DFT results

SrWO4 (space group C2/c) | DFT-HSE06 | computed maximum bandgap in the neighbourhood of the Fermi energy: 5.946 eV | computed HOMO-LUMO gap: 5.946 eV
B3Si (space group Imma), Br substituting for B (site 4 of 4), 1 in 48 | DFT-HSE06 | computed maximum bandgap in the neighbourhood of the Fermi energy: 1.044 eV | computed HOMO-LUMO gap: 1.044 eV; vs expt.: undoped B3Si (Imma): band gap = 2.0 eV (diffuse reflectance)
Ba2SiS4 (space group P21/m), neutral silicon-site vacancy (V_{Si}), 28-atom supercell | DFT-HSE06 | computed maximum bandgap in the neighbourhood of the Fermi energy: 2.760 eV | computed HOMO-LUMO gap: 2.760 eV
ZnCd5S4Se2 (space group Cm), neutral cadmium-site vacancy (V_{Cd}) (site 2 of 5), 24-atom supercell | HSE12 | computed maximum bandgap in the neighbourhood of the Fermi energy: 1.364 eV | largest atomic spin magnetic moment: 0.400 μB
Ga3InP3Sb (space group Pm), neutral gallium-site vacancy (V_{Ga}) (next to 4 P), 32-atom supercell | DFT-r2SCAN | computed maximum bandgap in the neighbourhood of the Fermi energy: 0.592 eV | computed HOMO-LUMO gap: 0.000 eV
Ba6Ni2SiO7 (space group P1), close pair | r²SCAN0 | computed maximum bandgap in the neighbourhood of the Fermi energy: 2.450 eV | computed HOMO-LUMO gap: 2.450 eV | total magnetic moment per cell: 6 μB | largest atomic spin magnetic moment: 1.638 μB
Sn2Ge4SeTe5 (space group Pm), neutral tin on the germanium site (Sn_{Ge}) (next to 1 Se and 5 Te), 24-atom supercell | DFT-HSE06 | computed maximum bandgap in the neighbourhood of the Fermi energy: 0.355 eV | computed HOMO-LUMO gap: 0.355 eV
monoclinic double perovskite HfLa2MgO6, sulfur dopant on an oxygen site (S_{O}) (site 1 of 3), substitution level 1/24 | DFT-HSE06 | computed maximum bandgap in the neighbourhood of the Fermi energy: 5.389 eV | computed HOMO-LUMO gap: 5.389 eV
ordered Sn0.0625Ge0.125Si0.8125 (space group P-42m), arsenic dopant on a germanium site (As_{Ge}) (site 1 of 2), substitution level 1/4 | LMBJ | computed maximum bandgap in the neighbourhood of the Fermi energy: 0.815 eV | computed HOMO-LUMO gap: 0.000 eV
Pb4F7I (space group Cmcm) | AM05 | computed maximum bandgap in the neighbourhood of the Fermi energy: 2.795 eV | computed HOMO-LUMO gap: 2.795 eV
PbTl4Te3 (space group I4/mcm), antimony dopant on a tellurium site (Sb_{Te}) (10-fold site), doped with 16.7% antimony | r²SCANh | computed maximum bandgap in the neighbourhood of the Fermi energy: 0.519 eV | computed HOMO-LUMO gap: 0.000 eV; vs expt.: undoped PbTl4Te3 (tetragonal, I4/mcm): band gap = 0.19 eV (single crystal, ellipsometry / UV-vis diffuse reflectance)
Cu2Sc2Sr3O5Se2 (space group I4/mmm), sulfur dopant on a selenium site (S_{Se}), substitution level 1/4 | optPBE-vdW | computed maximum bandgap in the neighbourhood of the Fermi energy: 1.694 eV | computed HOMO-LUMO gap: 1.694 eV; vs expt.: undoped Cu2Sc2Sr3O5Se2 (I4/mmm): band gap = 2.9 eV
Zn₃PbS₄ (space group P-43m, No. 215), boron replacing zinc, on 1 of 12 sublattice sites | DFT-r2SCAN | computed maximum bandgap in the neighbourhood of the Fermi energy: 0.909 eV | computed HOMO-LUMO gap: 0.000 eV
zinc-blende GaP (space group F-43m), silver dopant on a gallium site (Ag_{Ga}), substitution level 1/27 | DFT-HSE06 (remark: doubtful: the k-mesh, or the interpolation on it, may be too coarse) | computed maximum bandgap in the neighbourhood of the Fermi energy: 1.460 eV | total magnetic moment per cell: 2 μB | largest atomic spin magnetic moment: 0.228 μB; vs expt.: undoped GaP (zincblende, F-43m): band gap = 2.27 eV (300 K)
Zr3Lu4O12 (space group P1), scandium dopant on a lutetium site (Sc_{Lu}) (site 4 of 4), doped with 25% scandium | DFT-r2SCAN | computed maximum bandgap in the neighbourhood of the Fermi energy: 4.674 eV | computed HOMO-LUMO gap: 4.674 eV
wolframite-type TaScO4 (space group P2/c) | SCAN | computed maximum bandgap in the neighbourhood of the Fermi energy: 4.609 eV | computed HOMO-LUMO gap: 4.609 eV